Simulation summary

compound  space group  case  experimental value  theory  E_form [eV/atom]
Sc5P4Se  I4/m, tetragonal  -  -  r2SCAN meta-GGA  -1.78
SrBeS2  I-42d  -  -  HSE06 hybrid DFT  -1.60
Bi2W3O10(TeO3)2  C2/c, monoclinic  -  -  r2SCAN meta-GGA  -1.82
Cu16Zn7MnSn8S32  I-4  -  -  r2SCAN meta-GGA  -0.58
Ba3AlO  Pm-3m  -  -  r2SCAN meta-GGA  -1.20
Gd2ZnBi4  P-4m2, tetragonal  -  -  r²SCAN+rVV10  -0.60
MnCoSn4  I422, tetragonal  -  -  r2SCAN meta-GGA  0.06
Cu16Cd8Sn7GeTe32  I-42m, tetragonal  -  -  r²SCAN+rVV10  -0.24
CaCu16Cd7Sn8S32  I-42m  -  -  r²SCANh  -0.60
TiV2O4  C2/m  -  -  r²SCAN+U  -2.62
Ca2CdAs2  Cm, monoclinic  -  -  r2SCAN meta-GGA  -1.12
MnFe3Si8  P4/mmm, tetragonal  -  -  r2SCAN meta-GGA  -0.20
NaNdPdO3  C2/m, monoclinic  -  -  r2SCAN meta-GGA  -2.13
TiNi2  I4/mmm, tetragonal  -  -  r2SCAN meta-GGA  -0.38
Ca5Pd2  C2/c, monoclinic  -  -  r2SCAN meta-GGA  -0.48
Co2MnIn  Fm-3m, cubic  -  -  r2SCAN meta-GGA  0.03
CaY3Ag4  P4/mmm, tetragonal  -  -  r2SCAN meta-GGA  -0.31
La23NbAl72  P-6m2, hexagonal  no spin  -  r2SCAN meta-GGA  -0.45
BaEr2Te4  Pnma  -  -  r²SCAN+rVV10  -1.82
Ca2TiO4  I4/mmm  -  -  r²SCAN+rVV10  -3.42
Co2MnAl  Fm-3m, cubic  -  Co2MnAl (alloy, Pm-3m): formation enthalpy -110.4 kJ/mol, or -0.2861 eV/atom (298 K, high-temperature direct synthesis calorimetry)  r2SCAN meta-GGA  -0.36
K2GeTe4  P21/c  -  -  r²SCAN+rVV10  -0.66
Bi3S4  R-3m, rhombohedral  -  -  r²SCAN+rVV10  -0.32
Zr4SiTe2  I4/mcm  -  -  r2SCAN meta-GGA  -0.93